Calculated properties

compound & symmetry & system & theory & remark & result & experiment \\
\hline
AsB$_4$P$_2$Sb & No. 25 & at 20 GPa & GLLB-SC & - & calculated E$_g$ (direct) 1.034 eV & - \\
ZnAl2GeN4 & Pm & on the lattice of ZnAl2SnN4 & r2SCANh & - & calculated E$_g$ (direct) 2.312 eV & - \\
SrAl4O7 & C2/c & +1% biaxial strain in the (001) plane & vdW-DF2 & - & calculated E$_g$ (direct) 3.815 eV & SrAl4O7 (C2/c): optical gap = 5.11 eV (powder, doped with 15% Dy3+, combustion synthesis, UV absorption) \\
MgP$_2$ & No. 33 & - & MS-PBEl & - & calculated E$_g$ (direct) 2.053 eV & - \\
AgAlS2 & P63/mmc & - & mBEEF & - & calculated E$_g$ (direct) 2.507 eV & AgAlS2 (I-42d): band gap = 3.13 eV (single crystal, room-temperature gap) \\
AgCaClSe & No. 166 & +3% biaxial strain in the (0001) plane, other dimensions held & revPBE0 & - & calculated E$_g$ (direct) 3.331 eV & - \\
ordered Ba$_{0.5}$Sr$_{0.5}$HfO$_3$ & No. 146 & at 5 GPa & DFT (PBEsol) & - & calculated E$_g$ (direct) 4.639 eV & - \\
Ruddlesden-Popper barium orthostannate & No. 139 & - & evGW@r2SCAN & - & calculated E$_g$ (direct) 5.505 eV & - \\
AlBe$_2$CuTe$_4$ & No. 121 & at 1.5 GPa & HISS & - & calculated E$_g$ (direct) 2.698 eV & - \\
ordered In$_{0.2}$Al$_{0.8}$P$_{0.6}$As$_{0.4}$ & No. 44 & - & TASK & - & calculated E$_g$ (direct) 2.562 eV & - \\
Al$_2$Ge$_4$O$_{11}$ & No. 2 & - & HSE06+D3(BJ) & - & calculated E$_g$ (direct) 4.321 eV; hole effective mass (harmonic mean over directions) 3.128 m₀; polycrystalline shear modulus in the Voigt-Reuss-Hill approximation 33.92 GPa; E$_{Hill}$ 82.79 GPa; Poisson's ratio (Voigt–Reuss–Hill average) 0.221 & - \\
Be2Hg2STe3 & Pmm2 & -3% biaxial strain in the (001) plane, other dimensions held & GW (G0W0 from PBE) & - & calculated E$_g$ (direct) 0.699 eV & - \\
ordered Mg$_{0.75}$Hg$_{0.25}$S & No. 65 & - & HSEsol & - & calculated E$_g$ (direct) 1.044 eV & - \\
orpiment (arsenic trisulfide) & - & - & BEEF-vdW & doubtful: it relaxed to a cell whose proportions differ from the given one's by over 8% & calculated E$_g$ (direct) 2.324 eV & As2S3 (phase not stated): smallest direct gap = 2.8 eV (single crystal, absorption) \\
Cl$_4$Cs$_2$F$_2$Ge & No. 139 & - & DD-RSH-CAM & - & calculated E$_g$ (direct) 7.163 eV & - \\
BeS$_4$TeZn$_4$ & No. 160 & - & GW (G0W0 from r2SCAN) & - & calculated E$_g$ (direct) 1.640 eV & - \\
YN & P63/mmc & - & revPBE0 & - & calculated E$_g$ (direct) 2.771 eV & YN (Fm-3m): smallest direct gap = 1.45 eV (powder, optical absorption edge) \\
K$_2$PtS$_2$ & No. 36 & at 3 GPa & GW (G0W0 from PBE) & - & calculated E$_g$ (direct) 3.126 eV & - \\
Mg2CdSnS4 & R3m & on the lattice of Mg2CdZnS4 & r2SCAN+SOC & - & calculated E$_g$ (direct) 1.878 eV & - \\
ordered Mg$_{0.5}$Cd$_{0.5}$S & No. 160 & at 1.5 GPa & HSE06 hybrid DFT & - & calculated E$_g$ (direct) 3.040 eV & - \\
C$_3$Lu$_2$N$_6$ & No. 155 & +0.75% biaxial strain in the (10-10) plane & BLYP & - & calculated E$_g$ (direct) 3.647 eV & - \\
KTlS & P3m1 & - & DFT-LDA & - & calculated E$_g$ (direct) 1.627 eV & - \\
scheelite-type yttrium orthovanadate & - & -1% biaxial strain in the (100) plane & MVS & - & calculated E$_g$ (direct) 3.158 eV & unstrained YVO4 (I41/amd): optical gap = 4.0 eV (absorption edge, approximate) \\
Sn$_5$SrTe$_6$ & No. 12 & - & M06-SX & - & calculated E$_g$ (direct) 0.793 eV & - \\
ordered Ga$_{0.25}$Al$_{0.75}$N & No. 115 & -3.6% biaxial strain in the (001) plane & OFR2 & - & calculated E$_g$ (direct) 3.543 eV & Ga0.25Al0.75N (alloy, wurtzite, P63mc): band gap = 5.25 eV (film, 300 K, deep-UV photoluminescence) \\
MgCd2S3 & P-3m1 & -0.5% biaxial strain in the (0001) plane & HSE06 hybrid DFT & - & calculated E$_g$ (direct) 2.507 eV & - \\
FHOZn & No. 62 & - & HSE06 hybrid DFT & - & calculated E$_g$ (direct) 4.761 eV & - \\
CaLi$_2$Na$_2$P$_2$ & No. 166 & -2.4% uniaxial strain along [1-100] & TASK & - & calculated E$_g$ (direct) 2.747 eV & - \\
CdI2-type hafnium diselenide & - & -0.5% uniaxial strain along [11-20] & rev-vdW-DF2 & - & calculated E$_g$ (direct) 1.343 eV & unstrained HfSe2 (1T, P-3m1): smallest direct gap = 2.02 eV (reflectivity) \\
fergusonite lanthanum niobate & - & +2% biaxial strain in the (010) plane, other dimensions held & HSE06 hybrid DFT & - & calculated E$_g$ (direct) 5.367 eV & unstrained LaNbO4 (monoclinic fergusonite, C2/c): band gap = 4.35 eV (powder, UV-vis diffuse reflectance) \\
F$_2$Sr$_2$Te$_2$Zn & No. 115 & +1.2% biaxial strain in the (100) plane & TM & doubtful: the cell may not be fully relaxed & calculated E$_g$ (direct) 1.851 eV & - \\
iron arsenic sulfide & No. 14 & - & HSE06 hybrid DFT & - & calculated E$_g$ (direct) 1.631 eV & band gap = 0.78 eV \\